Computed values

* Ta₃AlC₂ (P6₃/mmc, #194), (0001)-plane biaxial strain: +3.6%: DFT (PBEsol) D(E) averaged from about 0.4 eV below to about 0.4 eV above E_F 0.319 states/eV per atom, elastic strain energy 43.91 meV atom⁻¹, mean in-plane stress (negative in compression) 13.62 GPa
* double perovskite Cs2AgInF6 (Fm-3m): DFT (PBE) m_e* 0.44 m0
* TaVC2 (P-6m2), +2% uniaxial strain along [0001], other dimensions held: DFT (PBE) average nearest-neighbor distance ⟨d_NN⟩ 2.153 angstrom, shortest Ta–neighbor distance in the first coordination shell 2.232 angstrom, maximum distance from Ta to its first-shell neighbors 2.232 angstrom
* fcc Ir (Fm-3m), at 12 GPa: DFT (PBE) D(E) averaged from about 0.2 eV below to about 0.2 eV above E_F 0.890 states/eV per atom, mean Fermi speed 8.092 10⁵ m/s
* GaBNP (P3m1, #156), at a pressure of 15 GPa: r2SCAN meta-GGA atomic volume 11 Å3/atom
* SnTe, sheet: optB86b-vdW VBM depth below vacuum 4.2 eV
* HfTi₃O₈ (C222, #21): HSE03 calculated E_gap 3.5 eV
* Ta₂VO₆ (Cmmm, #65): PET-OMat-S (machine-learned potential) Debye temperature derived from elastic moduli 475.2 K
* BaSnPb₂O₆ (P4/mmm, #123), lattice fixed to that of BaSnZr₂O₆: DFT (PBEsol) (remark: doubtful) D(E) averaged from about 0.2 eV below to about 0.2 eV above E_F 0.069 states/eV per atom
* In₂AsSb (P4̄m2, #115): MACE-MPA-0 (machine-learned potential) lowest optical-branch frequency at the BZ center (negative for an imaginary mode) 48.01 cm^-1
* hexagonal diplatinum silicide, +1.2% strain applied along the [0001] axis: PET-OMat-S (machine-learned potential) atomic volume 15 Å3/atom; vs measured: unstrained Pt2Si (I4/mmm): volume 15.49 Å³/atom (diffraction)
* Mn₂Fe₃ (Fmmm, #69), -1.2% strain applied along the [010] axis: DFT (PBEsol) net magnetization 1.6 μ_B/atom
* Ba₃Cd₂Sb₄ (C2/m, #12): DFT (PBE) cell parameter a 18.13 angstrom, length of lattice vector b 4.933 angstrom, c-axis length 7.823 angstrom, density 5.753 g/cm^3, average nearest-neighbor distance ⟨d_NN⟩ 3.138 angstrom, angle β between the conventional lattice vectors a and c 112.0 degrees; vs measured: a = 17.835, b = 4.867, c = 7.684 Å (120 K, X-ray diffraction, on the paper's own axes)
* TiAgAl₂ (P4/mmm, #123), at a pressure of 1.5 GPa: SevenNet-0 (machine-learned potential) (remark: without LO-TO splitting) highest-frequency Γ mode without LO–TO splitting 287 cm^-1
* LuGa₂AlO₆ (R3, #146): HSE06@PBE calculated E_gap 5.1 eV
* Co₄B₃ (C2/c, #15): DFT (PBEsol) formation energy -0.3 eV per atom
* Cr3PtN (Pm-3m), +2.4% biaxial strain in the (111) plane: MACE-MPA-0 (machine-learned potential) atomic volume 12 Å3/atom
* GaSc3O6 (R-3): DFT (PBE) incompressibility 141 GPa
* Na2AgI3 (P-3m1), +1.6% biaxial strain in the (0001) plane: DFT-LDA atomic volume 29 Å3/atom
* Ga₄Br₇ (R3̄m, #166): r2SCAN meta-GGA harmonic average of the effective mass of holes over crystal directions 2.478 m0
* Al₂NP (P4̄m2, #115): PBE+D3(BJ) D(E) averaged from about 0.2 eV below to about 0.2 eV above E_F 0.092 states/eV per atom, G_Hill 64.19 GPa, Young's modulus (Voigt–Reuss–Hill average) 163.9 GPa, elastic stiffness coefficient c11 206.1 GPa, elastic stiffness coefficient c12 65.61 GPa, elastic stiffness coefficient c13 99.02 GPa
* NiCu (P6̄m2, #187): revPBE (remark: doubtful: it includes the strain energy of another functional's geometry) formation energy 0.1 eV per atom
* Co₂Ir (I4/mmm, #139), lattice fixed to that of Co₂Cu: r2SCAN meta-GGA net magnetization 1.4 μ_B/atom
* TaAs (P-6m2): PET-MAD-S 1.6 (machine-learned potential) lowest optical-branch frequency at the BZ center (negative for an imaginary mode) 236.4 cm^-1